DFT results

With HSE06 hybrid DFT, we obtain for C30H20Cd3N14S12 (P-1) a computed min. direct gap of 2.90 eV and a bandgap calculated with spin–orbit coupling (SOC) of 2.90 eV. With r²SCAN shifted to the HSE06 gap with spin–orbit coupling, we obtain for triclinic PbPF<sub>6</sub>Br (No. 1) a direct-transition absorption onset at α = 1 × 10⁴ cm⁻¹ of 3.88 eV, a computed E<sub>onset</sub> − E<sub>g</sub> of 0.24 eV, a direct-transition absorption onset at α = 10 × 10⁴ cm⁻¹ of 3.88 eV, an optical absorption coefficient for vertical transitions at a wavelength of 589 nm of 0.00 per μm and a photovoltaic efficiency limit of a 0.5 μm film from direct optical transitions of 0.1 %. Calculations on RbCoVSe3 (P21/m) with r2SCAN meta-GGA yield a ΔH<sub>f</sub> of -0.9 eV/atom. Calculations on triclinic ZrSe<sub>2</sub>Br<sub>2</sub> (No. 2) with HSE06 hybrid DFT yield a computed band gap of 2.0 eV. With r2SCAN meta-GGA, we obtain for Mn3Co (P4/mmm) a distance between the nearest manganese and cobalt atoms of 2.52 angstrom and a NN Mn–Mn separation of 2.62 angstrom. With r²SCAN+rVV10, we obtain for FrPbCl3 (P4/mbm) a V<sub>zz</sub>(Fr) of 13.3 ×10²¹ V/m², an EFG asymmetry (Fr) of 0.30, a V<sub>zz</sub>(Pb) of 1.98 ×10²¹ V/m² and an EFG asymmetry (Pb) of 0.00. With r²SCAN+rVV10, we obtain for monoclinic BiTeS (No. 12) a 6s-projected electron count per Bi site in the occupied bands of 1.9, a centroid of the occupied Bi 6s PDOS (E<sub>F</sub> = 0) of -10.75 eV, a 6p-projected electron count per Bi site in the occupied bands of 2.3, a 5s-projected electron count per Te site in the occupied bands of 1.9, a centroid of the occupied Te 5s PDOS (E<sub>F</sub> = 0) of -11.09 eV and a 5p-projected electron count per Te site in the occupied bands of 4.2. With HSE06 hybrid DFT, we obtain for vacancy-ordered double perovskite Cs<sub>2</sub>TeI<sub>6</sub> a computed min. direct gap of 2.13 eV, a bandgap calculated with spin–orbit coupling (SOC) of 1.57 eV and a computed minimum vertical band gap in the presence of SOC of 1.84 eV. In experiments on it, the band gap is 1.5 eV (powder, 300 K, UV-vis absorption). Calculations on skutterudite Ir<sub>2</sub>Sn<sub>3</sub>Se<sub>3</sub> (No. 148) with r²SCAN shifted to the HSE06 gap yield a n<sub>∞</sub> of 3.63, an ε<sub>∞</sub> of 13.2, an optical constant n at 589 nm of 4.38, a birefringence Δn at long wavelengths of 0.009, a birefringence Δn at 589 nm of 0.017 and a direct-transition absorption onset at α = 1 × 10⁴ cm⁻¹ of 1.22 eV. With r2SCAN meta-GGA, we obtain for cubic MnMoVTi (No. 216) a Ti magnetic moment of -0.29 μ_B, a V magnetic moment of -1.34 μ_B, a Mo magnetic moment of 0.52 μ_B and a Mn magnetic moment of 2.81 μ_B. Calculations on SrZnSbF (P4/nmm) with HSE06 hybrid DFT yield a computed min. direct gap of 0.56 eV, a bandgap calculated with spin–orbit coupling (SOC) of 0.33 eV and a computed minimum vertical band gap in the presence of SOC of 0.33 eV. With r2SCAN meta-GGA, we obtain for orthorhombic Ir<sub>2</sub>Ta (No. 65) a compression modulus of 324 GPa. Calculations on tetragonal Mn<sub>2</sub>YbSi<sub>2</sub> (No. 139) with r2SCAN meta-GGA yield a DOS(E<sub>F</sub>) of 0.56 per eV per atom. Calculations on SrMgPt2Ga2 (P-3m1) with r2SCAN meta-GGA (remark: metallic, and in good metals electrons carry most of the heat) yield a K/μ of 2.36, a longitudinal elastic wave velocity (v<sub>l</sub>) of 3.85 km/s, a transverse speed of sound of 2.01 km/s, a mean sound speed of 2.24 km/s, a Debye temperature θ<sub>D</sub> of 245 K and a minimum lattice thermal conductivity of 0.59 W/(m K). With r2SCAN meta-GGA, we obtain for orthorhombic CdRaF<sub>4</sub> (No. 36) a formation energy relative to the convex hull of 17 meV/atom, an E<sub>coh</sub> of 4.28 eV/atom, a ρ of 6.43 g cm⁻³ and a ΔH<sub>f</sub> (incl. SOC) of -3.263 eV/atom. With r2SCAN meta-GGA, we obtain for tetragonal Ga<sub>3</sub>Co<sub>4</sub>Hf (No. 123) an abs(m<sub>spin</sub>) on Co (SOC) of 1.00 μ_B. With r2SCAN meta-GGA, we obtain for KIrTeO6 (Imma) (remark: With all its spins parallel, the crystal lies 54 meV per spin above this order in r2SCAN, which is far more than in the model. So its spins don't follow the model, and none of these values can be relied on) an average iridium spin moment with its induced spin polarisation included of 1.61 μ_B. Calculations on tetragonal SnNi<sub>4</sub>La<sub>2</sub>P<sub>3</sub> (No. 115) with r2SCAN meta-GGA yield a CIELAB lightness of 73, a CIELAB a* (+ red, − green) of 1, a CIE b* of 3 and a CIE 1976 a,b chroma of 3. With r2SCAN meta-GGA, we obtain for tetragonal PbTiO3 (P4mm) a mean atoms-in-molecules (AIM) basin volume for Pb of 19.9 Å^3, a mean atoms-in-molecules (AIM) basin volume for Ti of 7.4 Å^3 and a mean atoms-in-molecules (AIM) basin volume for O of 13.0 Å^3. With r2SCAN meta-GGA, we obtain for orthorhombic CrWB<sub>2</sub> (No. 38) an interband ε<sub>2</sub> at 0.5 eV of 108, an interband ε<sub>2</sub> at 0.75 eV of 67, an interband ε<sub>2</sub> at 1 eV of 45, an interband ε<sub>2</sub> at 1.25 eV of 29, an interband ε<sub>2</sub> at 1.5 eV of 24 and an interband ε<sub>2</sub> at 2 eV of 22. Calculations on monoclinic RuPrBa<sub>2</sub>O<sub>6</sub> (No. 12) with r2SCAN meta-GGA yield a VB1–VB2 splitting in the spin channel of the VBM of 0.17 eV. Calculations on orthorhombic Ba<sub>2</sub>SbO<sub>5</sub> (No. 62) with r2SCAN meta-GGA yield a net spin moment μ<sub>S</sub> from a spin-orbit calculation of 1.00 μB per formula unit. With r2SCAN meta-GGA, we obtain for Cu2TiF8 (C2/m) an elastic tensor component C<sub>46</sub> of 3.4 GPa. With r²SCAN+rVV10, we obtain for cubic LuLiFr<sub>2</sub>Cl<sub>6</sub> (No. 225) a V<sub>zz</sub>(Fr) of 0.00 ×10²¹ V/m², a V<sub>zz</sub>(Li) of 0.00 ×10²¹ V/m², a V<sub>zz</sub>(Lu) of 0.00 ×10²¹ V/m², a V<sub>zz</sub>(Cl) of 5.50 ×10²¹ V/m², an EFG asymmetry (Cl) of 0.00 and a Cl quadrupolar coupling magnitude of 10.9 MHz.